Computed values

Formula, Space group, System, Theory, Result, lab value
antifluorite potassium monoxide, -, -, r2SCAN+D4, volume 21.3 Å³/atom, volume 22.22 Å³/atom (diffraction)
Pt2FePd, Imm2, on the lattice of Pt2FeCo, PBEsol+DMFT, largest lasting moment of a d shell in the paramagnet 2.637 μB; largest instantaneous moment of a d shell 2.836 μB, -